Calculated properties

RbAu₃Se₂ (P3̄m1)
functional: PET-OMat-S+D3(BJ) (machine-learned potential)
remark: doubtful: it relaxed to a cell whose proportions differ from the given one's by over 8%
K_0: 18 GPa

WHfTe₂S₂ (Cm)
functional: r2SCAN+rVV10
K_0: 40 GPa

PtNi₂Si₃ (R3m)
functional: DFT-PBEsol
K_0: 178 GPa

chalcopyrite ZnSiP₂
functional: PET-OMAD-S (machine-learned potential)
K_0: 90 GPa
observed: bulk modulus = 97.5 GPa (powder)

In₃Ga₂AsSb₄ (Cm)
functional: MACE-MPA-0+D3(BJ) (machine-learned potential)
K_0: 49 GPa

YMoN₃ (Pmc2₁)
functional: DFT-PBEsol
K_0: 152 GPa

CaCoGa₄ (Cmcm)
functional: SevenNet-0 (machine-learned potential)
K_0: 61 GPa

CaPb₄S₅ (Immm)
functional: DFT (LDA)
K_0: 65 GPa

W4Se5Te3 (P3m1)
functional: rev-vdW-DF2
K_0: 47 GPa

Sc₂NS (P6₃/mmc)
functional: DFT-PBEsol
K_0: 152 GPa

Ba₂MgAs₂ (Cmc2₁)
functional: DFT-PBEsol
K_0: 38 GPa

KNa3H4 (Pm-3m)
functional: DFT (LDA)
K_0: 24 GPa

HgMoNiIr (I4/mmm)
functional: DFT-PBEsol
K_0: 209 GPa

Cd₄HgSeTe₄ (Imm2)
functional: Stillinger-Weber (force field)
K_0: 44 GPa

PdCu₂Sn₂ (P6̄m2)
functional: DFT-PBEsol
K_0: 111 GPa

BaSr₃Mg₂Si₄O₁₄ (Cm)
functional: SevenNet-0 (machine-learned potential)
K_0: 82 GPa

KTlSe₃ (Cmc2₁)
functional: PET-MAD-S 1.6+D3(BJ) (machine-learned potential)
K_0: 21 GPa

C (Fd3̄m)
functional: PET-OMAD-S (machine-learned potential)
K_0: 424 GPa
observed: bulk modulus = 435 GPa (diamond)

MnPd8 (I4/mmm)
functional: DFT-PBEsol
K_0: 192 GPa

Hf3ZrAu4In2 (Amm2)
functional: DFT-PBEsol
K_0: 146 GPa

Y₆C₂NTe₃ (C2/m)
functional: DFT-PBEsol
K_0: 97 GPa

W2Mo3S2Se8 (Cm)
functional: PET-MAD-S 1.6+D3(BJ) (machine-learned potential)
K_0: 42 GPa

TaAu5 (C2/m)
functional: PET-MAD-S 1.6 (machine-learned potential)
K_0: 127 GPa

ordered Mg₀.₇₅Cd₀.₂₅Te (Pm3̄m)
functional: PBEsol+SOC
K_0: 51 GPa

Cd₅HgS₃Se₃ (Cm)
functional: PET-OMAD-S (machine-learned potential)
K_0: 54 GPa

Ni3PtCu12 (Im-3m)
functional: PET-OMat-S (machine-learned potential)
K_0: 163 GPa

SrY₂S₃ (P3̄m1)
functional: SevenNet-l3i5 (machine-learned potential)
K_0: 75 GPa

KGaSe₂ (C2/c)
functional: DFT-PBEsol
K_0: 17 GPa

K₂O₆IBr (R3m)
functional: SevenNet-0 (machine-learned potential)
K_0: 18 GPa

TaNi₇As₂ (I4/mmm)
functional: DFT-PBEsol
K_0: 192 GPa

SbAlO₃ (R3m)
functional: SevenNet-l3i5+D3(BJ) (machine-learned potential)
K_0: 101 GPa

U₃PdPt₂In₃ (P6̄)
functional: MACE-MPA-0 (machine-learned potential)
K_0: 105 GPa